LAK predicts that hexagonal RbY₂TlSe₄ (P6̄m2) has a calculated band-gap energy of 2.26 eV.

PBEsol predicts that orthorhombic Ba₂GaSe (Cmcm) (+1.5% shear, axes [100] and [001]) has a calculated band-gap energy of 0.00 eV.

Measurements on unstrained Y2BiO2 (I4/mmm) find a band gap of 0 eV (a metal, no gap). PBEsol+SOC gives Y2BiO2 (I4/mmm) (+3.6% uniaxial strain along [100]) a calculated band-gap energy of 0.00 eV.

In experiments on unstrained PtCo (phase not stated), the band gap is 0 eV (metallic, no gap). LDA predicts that PtCo (R-3m) (on the lattice of PtRu) has a calculated band-gap energy of 0.00 eV.

r2SCAN predicts that monoclinic MgCdZn₄O₆ (Cm) has a calculated band-gap energy of 1.25 eV.

M06-HF gives triclinic C₁₈H₁₂Br₄ (P1̄) (+1.2% equibiaxial strain in (001)) a calculated band-gap energy of 6.77 eV.

HISS gives Fe2Co2Cu5Au3 (Cm) a calculated band-gap energy of 0.00 eV.

WC gives monoclinic Ca₂LaInS₄ (P2/m) a calculated band-gap energy of 0.00 eV.

In experiments on unstrained CdTe (F-43m), the band gap is 1.44 eV. HSE06 gives cubic CdTe (+3% shear, axes [001] and [110]) a calculated band-gap energy of 1.42 eV.

HSE06 gives Hg5Se2Te3 (Immm) a calculated band-gap energy of 0.00 eV.

LDA gives C17H15NO4 (P1) (-2% biaxial strain in the (001) plane) a calculated band-gap energy of 2.22 eV.

HSE06 predicts that tetragonal Ni₄Pt₅Cu (P4/mmm) has a calculated band-gap energy of 0.00 eV.

HSE06 gives tetragonal La₂Ni₃ZnSb₄ (P4̄m2) a calculated band-gap energy of 0.00 eV.

HSE06 predicts that tetragonal ordered InAs₀.₈₇₅Sb₀.₁₂₅ (P4̄m2) has a calculated band-gap energy of 0.31 eV.

LDA gives rhombohedral CsCdP₃O₆ (R3) a calculated band-gap energy of 3.07 eV.

B1WC predicts that CuAg3Zn2Si2S8 (P1) (+2% uniaxial strain along [010], other dimensions held) has a calculated band-gap energy of 2.34 eV.

HSE06 gives orthorhombic CaCu₃O₄ (Cmmm) (remark: doubtful) a calculated band-gap energy of 2.60 eV.

HSE06 gives rhombohedral Ga₄AlBN₆ (R3) a calculated band-gap energy of 4.07 eV.

HSE06 gives rhombohedral In₂Ga₅P₅Sb₂ (R3m) a calculated band-gap energy of 0.36 eV.

r2SCAN predicts that tetragonal Mn₅ZnGa₄ (P4/mmm) (+1.6% equibiaxial strain in (001)) has a calculated band-gap energy of 0.00 eV.

HSE06 gives TaVP2O10 (P4mm) (at 6 GPa) a calculated band-gap energy of 2.87 eV.

PBEsol predicts that orthorhombic ordered Zr₀.₂₅Ti₁.₇₅N (Amm2) (uniaxially strained by +0.8% along [100]) has a calculated band-gap energy of 0.00 eV.

r²SCAN+rVV10 predicts that Sn4S6SeTe (P3m1) has a calculated band-gap energy of 0.00 eV.

LDA gives trigonal NbMo₂CrN₄ (P3m1) (ordered P3m1 structure with 4% unlike-atom pairs) a calculated band-gap energy of 0.00 eV.